Calculations on the θ-Al2O3 (100) surface (space group C2/m) (22.9 Å thin film) with HSE06@PBE yield a theoretical band gap of 6.16 eV. Experiment gives bulk Al2O3 (θ, C2/m) a band gap of 7.4 eV.

Calculations on the CdZn2O3 (11-20) surface (space group P3m1) (10.1 Å thin film) with PBE yield a theoretical band gap of 0.79 eV.

Calculations on a two-dimensional (2D) nanosheet of arsenolamprite (As) (5L) with r2SCAN+D3(BJ) yield a theoretical band gap of 0.24 eV. Experimentally, bulk As (black arsenic, Cmce) has a band gap of 0.3 eV (direct, bulk).

Calculations on rh-In2O3 with RPBE yield a theoretical band gap of 1.06 eV. Measurements on it find an optical gap of 3.7 eV (corundum (α)).

Calculations on Sc2InN3 (space group P21/m) with LDA yield a theoretical band gap of 1.14 eV.

With PBE, we obtain for the ZnGeCSe (11-20) surface (space group R3m) (5.3 Å thin film) a theoretical band gap of 0.32 eV.

Calculations on Sc2Pb (space group P63/mmc) with LDA yield a theoretical band gap of 0.00 eV.

Calculations on Y2ScTl9 (space group P-3m1) with PBEsol yield a theoretical band gap of 0.00 eV.

Calculations on hexagonal WO3 (space group P6/mmm) with HSE06@PBE yield a theoretical band gap of 2.20 eV. Experimentally, WO3 (hexagonal, P6/mmm) has a band gap of 2.74 eV (nanostructure, UV-vis diffuse reflectance).

Calculations on FeCo5 (space group P-6m2) with r2SCAN yield a theoretical band gap of 0.00 eV.

With PBEsol, we obtain for the FeSeS (100) surface (space group Pmn21) (8.6 Å thin film) (remark: doubtful) a theoretical band gap of 0.00 eV.

Calculations on a two-dimensional (2D) nanosheet of GaTeCl (space group Pnnm) (2L) with HSE06@PBE yield a theoretical band gap of 3.08 eV.

With HSE06, we obtain for HfZr3O8 (space group C222) a theoretical band gap of 5.69 eV.

With HSE03, we obtain for HfZrTi2O8 (space group Pmmm) a theoretical band gap of 3.10 eV.

With PBE0@PBE, we obtain for the (001) surface of YNbO4 (space group P2/c) (7.9 Å film) a theoretical band gap of 6.35 eV. In experiments on bulk YNbO4 (monoclinic fergusonite, C2/c), the band gap is 4.55 eV (powder, UV-vis diffuse reflectance).

Calculations on the ScAuGe (100) surface (space group P4/nmm) (9.5 Å thin film) with PBE yield a theoretical band gap of 0.00 eV.

With HSE06, we obtain for the ScInN2 (110) surface (space group P4/mmm) (9.2 Å thin film) a theoretical band gap of 0.80 eV.

With rev-vdW-DF2, we obtain for BaSrZr2O6 (space group Amm2) a theoretical band gap of 3.23 eV.

Calculations on the hexagonal GaN (10-10) surface (5.6 Å thin film) with HSE06@PBE yield a theoretical band gap of 2.95 eV. When bulk GaN (P63mc) is measured, the band gap is 3.45 eV (298 K, direct).

Calculations on GaScAl2N4 (space group Pm) with HSE06 yield a theoretical band gap of 4.16 eV.

With HSE06@PBE, we obtain for the t-HfO2 (100) surface (8.9 Å thin film) a theoretical band gap of 4.86 eV. Experiment gives HfO2 (phase not stated) a band gap of 5.6 eV (approximate, gate dielectric).

With PBEsol, we obtain for a thin (110)-oriented layer of MnCoAl2 (t ≈ 8 Å, outermost Al atoms replaced with Ga) a theoretical band gap of 0.00 eV.

Calculations on the PtCoO2 delafossite (11-20) surface (8.6 Å thin film) with rev-vdW-DF2 yield a theoretical band gap of 0.00 eV. Experimentally, bulk PtCoO2 (delafossite 3R, R-3m) has a band gap of 0 eV (metallic, no gap).

With HSE06@PBE, we obtain for the MgHfN2 (110) surface (space group I-42d) (8.6 Å thin film) a theoretical band gap of 2.37 eV.